Calculations on Mn2SeO5 (C2/m, No. 12) with PBE+U yield a magnetic moment per atom of 0.0 Bohr magnetons per atom.
With DFT-PBEsol, we obtain for LiIn (Pm-3m) an atomic volume of 19 Å^3/atom. When LiIn (Fd-3m) is measured, the volume is 19.53 Å³/atom (diffraction).
Calculations on W3Mo2 (Fmmm, No. 69) (-2% biaxial strain in the (001) plane) with SCAN yield an electronic density of states near the Fermi level (within about 0.2 eV) of 0.483 states/eV per atom.
With PET-MAD-S 1.6 (machine-learned potential), we obtain for Ru2Al3 (I4/mmm, No. 139) a heat of formation of -0.8 eV/atom.